Simulation summary

Crystal	Space group	Case	Functional	Remark	Result	observed
Ga₄MgO₇	C2/c	-	PBEsol	-	computed bandgap 2.63 eV	-
Ge₃MoSiTi	C2	biaxially strained by -1.5% in the (010) plane	BEEF-vdW	-	atomic volume 15.1 Å³ per atom	-
Br₂H₅N	Imm2	under an applied pressure of 4 GPa	HSE06+D3	-	computed lowest direct bandgap 6.119 eV	-
C₃HfTaV	Imm2	-	PBEsol+DMFT	-	computed bandgap 0.00 eV	-
AlRu	P2₁3	-	HISS	-	density of states N(E) averaged over approximately EF ± 0.2 eV 0.491 states/eV per atom	-
AgGaP₂SSe₅	P1	-	LDA	-	ΔHf -0.22 eV per atom	-
MgCd4Te5	I-4m2	-	r²SCAN	without LO-TO splitting	highest Γ-point phonon frequency 267 cm⁻¹	-
CuHfNi₂	P4/mmm	-	OFR2	-	ΔHf -0.31 eV per atom	-
Ta₅Ti	C2/m	-	r²SCAN	-	atomic volume 17.9 Å³ per atom	-
MoZn₆Zr	P4/mmm	-	MACE-MPA-0 (machine-learned potential)	without LO-TO splitting	highest Γ-point phonon frequency 195 cm⁻¹	-
N₃TaTiV	P3	-	PET-OMat-S (machine-learned potential)	-	atomic volume 10.4 Å³ per atom	-
Bi₂CuO₄	P4/ncc	-	PBEsol	not the ground state	atomic volume 14.8 Å³ per atom	volume 14.96 Å³/atom (30 K, diffraction)